We ran MGGAC on CsRbCd2P2 (cesium rubidium cadmium phosphide) (P4mm, tetragonal) and found that its theoretical smallest direct gap is 1.403 eV.

We ran HSE06 on CuInO2 (copper indium oxide) (R-3m, rhombohedral) (with the lattice vectors of CuTlO2) and found that its theoretical smallest direct gap is 2.204 eV.

We ran HSE06 on ilmenite-type ZnSnO3 (R-3) (+3.6% uniaxial strain along [0001], other dimensions held) and found that its theoretical smallest direct gap is 3.315 eV, its energy relative to the unstrained cell is 9.710 meV/atom and its uniaxial stress, positive in tension is 7.288 GPa. Measurements on unstrained ZnSnO3 (R-3) find a band gap of 3.7 eV (powder, optical absorption).

When CaPb3Se4 (calcium lead selenide) (Cmmm, orthorhombic) is calculated with HSE06, the theoretical smallest direct gap is 1.050 eV.

When AuSiAs (R3m, rhombohedral) is calculated with HSE06, the theoretical smallest direct gap is 1.999 eV.

When cubic perovskite CsMgCl3 is calculated with PBEsol+D3(BJ), the theoretical smallest direct gap is 4.546 eV. As measured, CsMgCl3 (P63/mmc) has a band gap of 8.5 eV.

We ran evGW0@r²SCAN on ordered Sc0.5Al0.5N (P3m1, trigonal) and found that its theoretical smallest direct gap is 4.901 eV.

When ordered Sn0.25Si0.75O2 (Cmmm, orthorhombic) (with the lattice vectors of GeSi3O8) is calculated with evGW0@r²SCAN, the theoretical smallest direct gap is 7.792 eV.

We ran r²SCANh+SOC on Cd4SnTe5 (cadmium tin telluride) (R3m, rhombohedral) and found that its theoretical smallest direct gap is 1.357 eV.

We ran HSE06+D3(BJ) on Sn2PtS4Se2 (C2/m, monoclinic) and found that its theoretical smallest direct gap is 1.671 eV.

When Ca3N2 (calcium nitride) (P-3m1, trigonal) ((10-10) plane strained biaxially by +1.2%) is calculated with evGW@r²SCAN, the theoretical smallest direct gap is 3.225 eV. Measurements on unstrained Ca3N2 (α, anti-bixbyite, Ia-3) find a band gap of 1.55 eV.

When SO2 (P212121, orthorhombic) (P = 8 GPa) is calculated with SCAN+rVV10, the theoretical smallest direct gap is 2.658 eV.